When NbZrBaKO₆ in F4̄3m, No. 216 is calculated with r²SCAN, the cell volume per atom is 13.9 Å3/atom.
When Zn₃S₂Te in I4̄m2, No. 119 is calculated with WC, the formation energy per atom is -0.59 eV atom⁻¹.
We ran PBE+D3(BJ) on ordered W₀.₅Mo₀.₅SSe in Pm, No. 6 (-1.5% equibiaxial strain in (001)) (remark: doubtful) and found that its electron effective mass m* is 0.50 m₀.
We ran rev-vdW-DF2 on 2H-WSe2 in P63/mmc and found that its arithmetic mean of the Voigt and Reuss shear moduli is 36.61 GPa, its VRH Young's modulus is 87.65 GPa, its elastic stiffness c11 is 191.6 GPa, its elastic stiffness c12 is 38.32 GPa and its elastic stiffness c13 is 9.28 GPa. Measurements on WSe2 (P63/mmc) find a Young's modulus of 258.6 GPa (monolayer).
When MoVCSi in P3m1, No. 156 is calculated with MACE-MPA-0 (machine-learned potential), the bulk modulus is 176 GPa.
When FeB-type thorium monosilicide is calculated with r²SCAN, the unit-cell edge length a is 7.959 Å, the unit cell dimension b is 4.143 Å, the c lattice constant is 5.920 Å, the ρ_calc is 8.851 g/cm³, the mean nearest-neighbor separation is 2.840 Å and the minimum pair distance r_min around Th sites is 3.057 Å. Measurements on ThSi (Pnma) find a = 7.88, b = 4.15, c = 5.89 Å (diffraction, on the paper's own axes) and a density of 9.03 g/cm³ (B27, calculated from lattice constants, X-ray).
When WTaC in C2/m, No. 12 is calculated with GGA-PBE, the minimum distance from W to its nearest neighbors is 2.135 Å and the longest center-to-vertex distance in the W coordination polyhedron is 2.141 Å.
We ran GW (G0W0 from PBE) on antifluorite rubidium sulfide (under an applied pressure of 2 GPa) and found that its calculated direct gap Eg,dir is 4.436 eV.
We ran GGA-PBEsol on NiCuAl4 in P4/mmm (remark: doubtful: it includes the strain energy of another functional's geometry) and found that its formation energy per atom is -0.22 eV atom⁻¹.
We ran GGA-PBEsol on rock-salt scandium nitride in Fm3̄m, No. 225 and found that its Poisson's ratio from the Hill-averaged bulk and shear moduli is 0.190, its isotropic aggregate VP is 9.970 km/s, its polycrystalline shear wave velocity is 6.166 km/s and its Debye temperature from elastic constants is 906.6 K. As measured, it has a Debye temperature of 721 K.
When CoFe₂O₄ (cobalt ferrite) in Fd3̄m, No. 227 (biaxially strained by +1.5% in the (001) plane, cell otherwise fixed) is calculated with GGA-PBEsol, the electronic density of states near the Fermi level (within about 0.4 eV) is 0.830 states/eV per atom, the spin polarization near the Fermi level is -92.94 %, the maximum spin magnetic moment on a single atom is 2.221 μB, the strain energy is 6.053 meV atom⁻¹ and the mean in-plane normal stress in the tension-positive convention is 7.048 GPa.
We ran PBE+U on V₂CoKO₇ in P2/c, No. 13 and found that its cell volume per atom is 12.3 Å3/atom.